Simulation summary

| compound | symmetry | method | result | lab value |
|---|---|---|---|---|
| trigonal Hg1 Te1 | P3$_{2}$21 | r2SCAN+rVV10 | theoretical density 8.84 g cm⁻³; decomposition energy ΔE$_{d}$ (compound minus competing phases) 9 meV/atom; E$_{coh}$ 1.78 eV per atom | Hg1 Te1 (F-43m): density = 8.2 g/cm³ (300 K), cohesive energy = 1.65 eV per atom |
| rhombohedral As1 O3 Sc1 | R3m | HSE06 | ΔE$_{f}$ -2.44 eV per atom | - |
| orthorhombic B4 C4 Nb7(001) slab | Immm | RPBE | adsorption energy of intact H$_{2}$O (RPBE) -0.26 eV | - |
| tetragonal Cd1 Gd2 Pd2 | P4/mbm | r2SCAN | site magnetic moment (max.) 7.10 μB; spontaneous magnetization 0.00 T; unsigned degree of spin polarisation at E$_{F}$ 0.00 %; E(lowest non-FM order) − E(FM) -13 meV per magnetic atom | - |
| calcite CaCO$_{3}$ | R$\bar{3}$c | PBEsol ΔSCF, scaled to measurement | estimated E$_{abs}$ (Ce³⁺, lowest 4f→5d) 3.83 eV | - |
| Sn3F8 | P21/c | r2SCAN+rVV10 | modulus of elasticity in shear 18 GPa; Young's modulus (Y) 46 GPa | - |
| InPO4 | Pnma | HSE06 | calculated smallest direct gap 5.05 eV; calculated band gap with SOC 4.88 eV; theoretical density 4.64 g cm⁻³; decomposition energy ΔE$_{d}$ (compound minus competing phases) -47 meV/atom | InPO4 (Cmcm): band gap = 3.8 eV; InPO4 (orthorhombic, Cmcm): density = 4.828 g/cm³ |
| SnB2O3F2 | P31m | r2SCAN+rVV10 | modulus of elasticity in shear 58 GPa; Young's modulus (Y) 139 GPa | - |
| triclinic Ga2 Pd13 | P$\bar{1}$ | r2SCAN | ΔE$_{f}$ -0.26 eV per atom | - |
| monoclinic Br1 Nd3 S8 Si2 | C2/c | HSE06 | ΔE$_{f}$ -1.67 eV per atom | - |
| orthorhombic Si1 V5 | Cmmm | r2SCAN | modulus of elasticity in shear 72 GPa; Young's modulus (Y) 190 GPa | - |
| monoclinic C2 N1 Y6(40$\bar{1}$) slab | C2/m | LDA | E$_{surf}$ 1.10 J m⁻² | - |
| monoclinic Ba3 In1 Ir1 | P2$_{1}$/c | r2SCAN | average volume per atom 39.4 Å³/atom | - |
| Mg2Cu3Zn | R-3m | r2SCAN+rVV10 | average volume per atom 14.3 Å³/atom | - |
| orthorhombic La4 O8 Pd1(131) slab | Cmmm | r2SCAN+U+rVV10 | E$_{surf}$ 1.00 J m⁻² | - |
| Ba2(O2)F2 | C2/m | r2SCAN+rVV10 | theoretical density 5.38 g cm⁻³; decomposition energy ΔE$_{d}$ (compound minus competing phases) 18 meV/atom; E$_{coh}$ 5.16 eV per atom | - |